At the HSE level, rhombohedral Ba2Br6InK (R3) shows a computed direct gap Eg,dir of 4.527 eV and a directional harmonic mean hole mass ⟨1/mh*⟩⁻¹ of 5.474 mₑ.

As measured, Ga2Te5 (I4/m) has a smallest direct gap of 1.36 eV (film, optical absorption corrected for scattering). At the HSE level, Ga2Te5 (I4/m) shows a computed direct gap Eg,dir of 1.707 eV.

According to LDA, tetragonal strontium dicarbide (I4/mmm) (ε_biax = +1% in the (100) plane, all other strains zero) has a computed direct gap Eg,dir of 2.195 eV.

At the SCAN level, tetragonal ordered Ge0.25Si0.75 (P-4m2) ([100], [001] shear strain component = +4.5%) shows a computed direct gap Eg,dir of 0.697 eV.

According to GGA-PBEsol, monoclinic AsBeCs (C2/m) has a computed direct gap Eg,dir of 1.655 eV.

At the HSE level, Li2ZnSiS4 (I-4) shows a computed direct gap Eg,dir of 4.546 eV.

At the GW (G0W0@PBEsol) level, rhombohedral magnesium cyanamide (R-3m) (ε_biax = +2% in the (0001) plane, all other strains zero) shows a computed direct gap Eg,dir of 6.405 eV.

At the HSE level, Mg2In3GaO8 (R-3m) (-1.2% biaxial strain in the (11-20) plane) shows a computed direct gap Eg,dir of 3.709 eV.

According to revPBE0, rhombohedral AsK2Li (R3m) (at the lattice parameters of K2LiSb) has a computed direct gap Eg,dir of 1.543 eV.

At the HSE level, rhombohedral CdGeIn2O6 (R3) shows a computed direct gap Eg,dir of 2.860 eV.

At the HSE level, Ag2Au2SnPbO4 (C2) shows a computed direct gap Eg,dir of 2.022 eV.

At the r2SCAN+D3(BJ) level, HfPtS4 (P-3m1) (-2% biaxial strain in the (0001) plane) shows a computed direct gap Eg,dir of 1.631 eV.